Calculated properties

At the r²SCAN+rVV10 level, Dy2O2CN2 [P-3m1, #164] shows a formation energy of -2.48 eV per atom.
According to r2SCAN, Zr26Hf27LiN54 [P-1, #2] has a formation energy of -1.92 eV per atom.
According to r2SCAN, ZrGe2O6 [C2/c, #15] has a formation energy of -2.39 eV per atom.
At the r2SCAN level, Ni2Ce3Ge7 [Cmmm, #65] shows a formation energy of -0.68 eV per atom.
At the r²SCAN+rVV10 level, WBa2O3F4 [Cc, #9] shows a formation energy of -3.50 eV per atom.
At the r2SCAN level, YEu [R3m, #160] shows a formation energy of 0.04 eV per atom.
At the r2SCAN level, CrNb8Lu7C16 [P-1, #2] shows a formation energy of -0.60 eV per atom.
According to r2SCAN, Ga3O3N [Ima2, #46] has a formation energy of -1.59 eV per atom.
At the r²SCAN+rVV10 level, Ge3As2Se6 [R-3m, #166] shows a formation energy of -0.13 eV per atom.
At the r2SCAN level, MoTi4Te4 [I4/m, #87] (ISPIN = 1) shows a formation energy of -0.72 eV per atom.
According to r2SCAN, In3Cu4Na2 [C2/m, #12] has a formation energy of 0.09 eV per atom.
At the r²SCAN+rVV10 level, ZnCa4O5 [R-3m, #166] shows a formation energy of -2.91 eV per atom.
According to r2SCAN, CdNb2O6 [Pbcn] has a formation energy of -2.61 eV per atom.
At the r²SCAN+rVV10 level, PtSiSb [Pbca, #61] shows a formation energy of -0.52 eV per atom.
According to r2SCAN, Ti3Sc4O12 [P-1, #2] has a formation energy of -3.61 eV per atom.
At the r2SCAN level, AuNa3Ge4 [Pmmn, #59] shows a formation energy of -0.22 eV per atom.
According to r2SCAN, RuAg18N6Se5O18 [P3, #143] has a formation energy of -0.10 eV per atom.
At the r2SCAN level, W5V6Ti [Immm, #71] shows a formation energy of -0.05 eV per atom.
According to r2SCAN, TaV2W2Si10 [C2] has a formation energy of -0.38 eV per atom.
According to r2SCAN, Sc2SbS [R-3m, #166] has a formation energy of -1.56 eV per atom.
According to r²SCAN+D4, tetradymite-type Bi2Te2Se [R-3m] has a formation energy of -0.35 eV per atom. Measurements on Bi2Te2Se (R-3m) find a formation enthalpy of -101.6 kJ/mol (powder, 298 K, EMF of concentration cells).
At the r2SCAN level, AlB2-type ScB2 (ISPIN = 1) shows a formation energy of -0.91 eV per atom. In experiments on ScB2 (P6/mmm), the formation enthalpy is -307 kJ/mol, or -1.06 eV/atom (298 K, solute-solvent drop calorimetry).
At the r²SCAN+rVV10 level, Rh2Ca2Sb [C2/c, #15] shows a formation energy of -0.75 eV per atom.
At the r2SCAN level, CsBiSiS4 [P21/c] shows a formation energy of -0.95 eV per atom.